First-principles data

tetragonal ZrO2 (101) (8.8 Å thick film) was studied in GGA-PBE, where its electron affinity equals 3.1 eV. When ZrO2 (phase not stated) is measured, the electron affinity is 2.5 eV. Within BLYP, cubic GaN (110) (9.7 Å thick film) is found to have an electron affinity of 4.1 eV. Experimentally, GaN (wurtzite, P63mc) has an electron affinity of 4.1 eV (298 K). Within HSE06@PBE, the (110) surface of zinc-blende CdSe (F-43m) (10.8 Å film) is found to have an electron affinity of 4.2 eV. Experiment gives CdSe (wurtzite, P63mc) an electron affinity of 4.95 eV (300 K). A sheet of SnS2 was studied in GGA-PBEsol, where its electron affinity equals 5.2 eV. A (11-20) film of KBiS2 (slab thickness of about 10 Å) was studied in DFT-LDA, where its electron affinity equals 3.5 eV. Within HSE06@PBE, a sheet of monoclinic InSe (2-layer) is found to have an electron affinity of 3.7 eV. When InSe (layered, R3m) is measured, the electron affinity is 4.45 eV (few layers). A sheet of Ga3Te2Se was studied in GGA-PBEsol (remark: doubtful), where its electron affinity equals 3.5 eV. ordered CdS0.8Se0.2 (11-20) (R3m, No. 160) (6.2 Å thick film) was studied in GGA-PBEsol, where its electron affinity equals 4.1 eV. A sheet of ordered Cd0.5Zn0.5Br2 (C2/m, No. 12) (2-layer) was studied in PBE+D3, where its electron affinity equals 4.1 eV. A neutral Sn-on-Te antisite in a sheet of SnPtTeSSe2 (36-atom cell) was studied in HSE (remark: doubtful), where its electron affinity equals 4.2 eV. Within PBE+D3(BJ), ordered AlP0.5As0.5 (11-20) (R3m, No. 160) (3.9 Å thick film) is found to have an electron affinity of 3.8 eV. chalcopyrite LiGaSe2 (110) (8.3 Å thick film) was studied in HSE06@PBE, where its electron affinity equals 3.3 eV. Within GGA-PBE, InAlPSb (11-20) (P3m1, No. 156) (4.3 Å thick film) is found to have an electron affinity of 3.7 eV. The (100) surface of beta-Ga2O3 (C2/m) (17.9 Å film) was studied in GGA-PBEsol, where its electron affinity equals 4.9 eV. Experimentally, it has an electron affinity of 4 eV (single crystal, (100) face, photoemission spectroscopy). Within r2SCAN+D3(BJ), a sheet of Sb2STe2 (C2/m) (2 layers) is found to have an electron affinity of 4.5 eV. CdSb (001) (Pbca, No. 61) (13.1 Å thick film) was studied in PBE+D3(BJ), where its electron affinity equals 4.0 eV.